Relaxed structures from a DFT study of interstitial Co in In2O3 (Ia-3)

They can include metastable forms and reference structures, such as a clean host or a free molecule. Learned potentials proposed many of the starting structures, and made any amorphous part.

A periodic cell (CoIn32O48, charge +3, net moment 2 μB), relaxed in DD-RSH-CAM with forces of up to 0.12 eV/Å left:
81
Lattice="0 0 -10.1568 0 10.1568 0 10.1568 0 0" pbc="T T T"
O 3.646 1.363 -9.186
O 6.496 3.786 -9.204
O 1.402 6.422 -9.182
O 8.532 8.759 -9.044
O 4.013 8.77 -8.855
O 6.391 1.057 -8.772
O 9.193 1.441 -8.822
O 0.976 3.685 -8.812
O 3.751 4.135 -8.755
O 6.168 6.658 -8.795
O 1.292 9.213 -8.744
O 8.699 6.3 -8.354
In 5.033 2.551 -7.968
In 0.207 7.641 -7.881
In 2.862 0.041 -7.634
In 7.936 0.201 -7.639
In 7.298 4.875 -7.595
In 2.215 5.035 -7.6
Co 7.617 7.616 -7.617
In 4.871 7.591 -7.353
In 0.045 2.525 -7.265
O 6.535 8.932 -6.88
O 1.326 0.941 -6.479
O 8.844 4.019 -6.462
O 3.785 6.019 -6.49
O 4.101 1.391 -6.421
O 6.041 3.635 -6.412
O 1.064 6.463 -6.379
O 9.066 8.574 -6.439
O 6.702 6.474 -6.19
O 3.675 8.81 -6.052
O 8.738 1.29 -6.03
O 1.431 3.713 -6.048
In 2.519 2.189 -5.056
In 5.082 5.035 -5.078
In 4.967 0.02 -5.014
In 7.636 2.851 -5.038
In 0.03 5.043 -5.043
In 2.56 7.26 -5.029
In 10.15 10.136 -5.05
In 7.638 7.896 -4.877
O 6.462 1.32 -4.14
O 3.666 3.727 -4.112
O 1.404 8.795 -4.1
O 8.78 6.379 -4.005
O 4.145 6.481 -3.758
O 6.024 8.75 -3.828
O 0.953 1.397 -3.731
O 9.188 3.636 -3.709
O 6.436 4.099 -3.68
O 3.698 0.993 -3.635
O 1.367 6.042 -3.631
O 8.812 9.173 -3.629
In 5.065 2.554 -2.887
In 0.042 7.594 -2.85
In 7.266 0.052 -2.561
In 2.163 0.012 -2.53
In 7.968 5.024 -2.516
In 2.915 5.064 -2.547
In 0.013 2.522 -2.191
In 5.036 7.639 -2.227
O 8.798 0.977 -1.397
O 6.046 1.44 -1.369
O 1.38 4.083 -1.442
O 6.423 6.06 -1.448
O 3.71 9.191 -1.446
O 4.124 3.679 -1.347
O 0.932 8.752 -1.319
O 9.211 6.482 -1.249
O 6.454 8.854 -1.072
O 1.411 1.349 -0.965
O 3.673 6.438 -0.977
O 8.772 3.756 -0.937
In 7.596 7.337 -0.201
In 0.111 5.056 -0.063
In 5.047 0.033 -0.034
In 10.153 0.041 0.001
In 7.598 2.225 -0.04
In 2.558 2.887 -0.021
In 5.084 5.097 -0.028
In 2.518 7.972 -0.048

A periodic cell (CoIn32O48, charge +3, net moment 4 μB), relaxed in HSE06 with forces of up to 0.13 eV/Å left:
81
Lattice="0 0 -10.1568 0 10.1568 0 10.1568 0 0" pbc="T T T"
O 3.635 1.365 -9.192
O 6.501 3.796 -9.209
O 1.421 6.425 -9.174
O 8.553 8.796 -9.069
O 4.019 8.766 -8.866
O 6.379 1.057 -8.773
O 9.19 1.463 -8.829
O 0.975 3.679 -8.809
O 6.167 6.668 -8.806
O 3.758 4.144 -8.749
O 1.295 9.227 -8.745
O 8.734 6.276 -8.37
In 5.029 2.556 -7.968
In 0.223 7.654 -7.872
In 2.863 0.041 -7.638
In 7.926 0.213 -7.643
In 7.308 4.863 -7.591
In 2.215 5.035 -7.595
Co 7.617 7.616 -7.617
In 4.855 7.579 -7.362
In 0.048 2.52 -7.266
O 6.5 8.957 -6.864
O 1.32 0.932 -6.485
O 8.855 4.019 -6.461
O 3.783 6.006 -6.489
O 4.103 1.397 -6.425
O 6.044 3.613 -6.404
O 1.059 6.467 -6.368
O 9.067 8.565 -6.428
O 6.681 6.437 -6.165
O 3.656 8.808 -6.06
O 8.733 1.28 -6.025
O 1.442 3.711 -6.042
In 4.994 0.004 -5.051
In 2.525 2.18 -5.055
In 5.09 5.036 -5.077
In 7.639 2.846 -5.034
In 0.038 5.036 -5.035
In 2.563 7.262 -5.024
In 10.146 10.131 -5.048
In 7.634 7.869 -4.873
O 6.47 1.311 -4.151
O 3.662 3.728 -4.116
O 1.407 8.797 -4.103
O 8.78 6.364 -4
O 4.148 6.482 -3.759
O 6.023 8.736 -3.835
O 0.949 1.404 -3.735
O 9.19 3.626 -3.708
O 6.435 4.097 -3.668
O 3.713 0.974 -3.647
O 1.367 6.037 -3.622
O 8.815 9.161 -3.621
In 5.061 2.547 -2.893
In 0.046 7.588 -2.843
In 7.269 0.055 -2.572
In 2.165 0.016 -2.536
In 7.965 5.021 -2.505
In 2.912 5.06 -2.541
In 0.017 2.529 -2.184
In 5.032 7.645 -2.234
O 6.42 6.072 -1.456
O 3.711 9.196 -1.455
O 8.799 0.979 -1.409
O 6.045 1.45 -1.369
O 1.365 4.102 -1.43
O 4.128 3.672 -1.342
O 0.93 8.751 -1.318
O 9.211 6.496 -1.242
O 6.454 8.869 -1.077
O 1.416 1.349 -0.961
O 3.67 6.436 -0.975
O 8.764 3.765 -0.926
In 7.6 7.364 -0.204
In 2.514 7.971 -0.054
In 5.04 0.04 -0.042
In 10.144 0.041 0
In 7.595 2.23 -0.043
In 2.553 2.896 -0.022
In 0.083 5.072 -0.026
In 5.089 5.102 -0.029

A periodic cell (CoIn32O48, charge +3), relaxed in DD-RSH-CAM:
81
Lattice="0 0 -10.1568 0 10.1568 0 10.1568 0 0" pbc="T T T"
O 3.645 1.362 -9.195
O 6.502 3.806 -9.212
O 1.437 6.409 -9.187
O 8.447 8.727 -8.982
O 4.012 8.768 -8.862
O 6.389 1.067 -8.783
O 9.19 1.419 -8.824
O 0.984 3.674 -8.809
O 3.767 4.138 -8.768
O 6.271 6.791 -8.74
O 1.274 9.197 -8.749
O 8.742 6.255 -8.443
In 5.04 2.555 -7.975
In 0.2 7.596 -7.901
In 2.862 0.031 -7.647
In 7.904 0.182 -7.637
In 7.351 4.881 -7.611
In 2.235 5.03 -7.602
Co 7.627 7.61 -7.625
In 0.058 2.506 -7.274
In 4.898 7.622 -7.348
O 6.511 8.966 -6.804
O 1.33 0.923 -6.481
O 8.865 3.995 -6.465
O 3.824 6.021 -6.499
O 8.983 8.431 -6.509
O 4.114 1.388 -6.44
O 6.064 3.643 -6.424
O 1.085 6.45 -6.386
O 6.81 6.495 -6.27
O 1.452 3.699 -6.053
O 3.66 8.809 -6.061
O 8.752 1.256 -6.036
In 2.544 2.171 -5.069
In 0.043 5.036 -5.052
In 5.072 5.004 -5.083
In 5.024 10.149 -5.071
In 0.011 0.005 -5.022
In 7.649 2.844 -5.045
In 2.573 7.259 -5.037
In 7.64 7.886 -4.896
O 6.484 1.312 -4.154
O 3.671 3.709 -4.114
O 1.405 8.793 -4.11
O 8.786 6.371 -4.01
O 4.157 6.465 -3.765
O 6.039 8.734 -3.821
O 3.727 0.962 -3.669
O 0.98 1.407 -3.725
O 9.197 3.627 -3.715
O 6.441 4.095 -3.689
O 8.827 9.172 -3.658
O 1.38 6.038 -3.643
In 5.071 2.526 -2.904
In 0.049 7.586 -2.859
In 7.276 0.039 -2.57
In 2.189 0.007 -2.542
In 7.977 5.022 -2.522
In 2.907 5.054 -2.55
In 0.025 2.534 -2.187
In 5.048 7.631 -2.233
O 8.812 0.966 -1.403
O 6.056 1.434 -1.377
O 4.117 3.654 -1.367
O 1.37 4.098 -1.423
O 6.427 6.046 -1.434
O 3.717 9.18 -1.449
O 9.216 6.483 -1.271
O 0.94 8.752 -1.327
O 6.468 8.847 -1.082
O 1.425 1.351 -0.977
O 3.692 6.424 -0.981
O 8.77 3.749 -0.938
In 7.615 7.332 -0.196
In 5.087 5.055 -0.07
In 2.524 7.959 -0.055
In 5.055 0.024 -0.04
In 0.022 0.054 -0.007
In 7.605 2.218 -0.046
In 2.553 2.889 -0.023
In 0.074 5.068 -0.022

A periodic cell (CoIn32O48, charge +3, net moment 4 μB), relaxed in DD-RSH-CAM with forces of up to 0.13 eV/Å left:
81
Lattice="0 0 -10.1568 0 10.1568 0 10.1568 0 0" pbc="T T T"
O 3.643 1.361 -9.197
O 6.503 3.795 -9.216
O 1.45 6.41 -9.184
O 8.494 8.758 -9.028
O 4.015 8.773 -8.863
O 6.389 1.063 -8.787
O 9.188 1.433 -8.824
O 0.986 3.672 -8.809
O 3.767 4.133 -8.768
O 6.222 6.738 -8.775
O 1.284 9.201 -8.748
O 8.775 6.21 -8.489
In 5.037 2.552 -7.977
In 0.223 7.601 -7.899
In 2.861 0.037 -7.646
In 7.906 0.204 -7.633
In 7.349 4.857 -7.615
In 2.236 5.024 -7.603
Co 7.627 7.609 -7.625
In 0.06 2.509 -7.272
In 4.874 7.617 -7.35
O 6.479 9.009 -6.759
O 1.331 0.928 -6.48
O 8.865 3.998 -6.461
O 3.813 6.016 -6.5
O 9.032 8.482 -6.474
O 4.111 1.39 -6.44
O 6.065 3.629 -6.425
O 1.083 6.445 -6.385
O 6.762 6.462 -6.223
O 1.454 3.7 -6.051
O 3.647 8.807 -6.064
O 8.752 1.267 -6.032
In 2.547 2.171 -5.069
In 5.084 5.016 -5.088
In 5.035 10.144 -5.083
In 7.649 2.843 -5.04
In 0.049 5.03 -5.045
In 2.571 7.257 -5.034
In 0.006 10.15 -5.034
In 7.639 7.887 -4.872
O 6.483 1.312 -4.149
O 3.676 3.715 -4.118
O 1.408 8.793 -4.107
O 8.791 6.37 -4.012
O 4.152 6.465 -3.765
O 6.036 8.733 -3.812
O 3.734 0.958 -3.675
O 0.976 1.402 -3.731
O 9.199 3.625 -3.716
O 6.442 4.092 -3.687
O 1.379 6.036 -3.64
O 8.827 9.17 -3.643
In 5.071 2.529 -2.904
In 0.055 7.587 -2.857
In 7.275 0.042 -2.568
In 2.19 0.008 -2.544
In 7.979 5.019 -2.524
In 2.907 5.053 -2.547
In 0.026 2.532 -2.188
In 5.042 7.631 -2.235
O 3.718 9.182 -1.452
O 8.812 0.969 -1.405
O 6.054 1.436 -1.376
O 4.121 3.659 -1.361
O 1.364 4.102 -1.417
O 6.427 6.048 -1.449
O 9.218 6.485 -1.28
O 0.945 8.753 -1.327
O 6.463 8.847 -1.08
O 1.42 1.345 -0.973
O 3.689 6.425 -0.985
O 8.771 3.749 -0.943
In 7.615 7.332 -0.219
In 7.605 2.219 -0.052
In 5.091 5.068 -0.059
In 2.526 7.961 -0.058
In 0.011 0.043 -0.003
In 5.048 0.031 -0.046
In 2.55 2.889 -0.023
In 0.062 5.074 -0.01
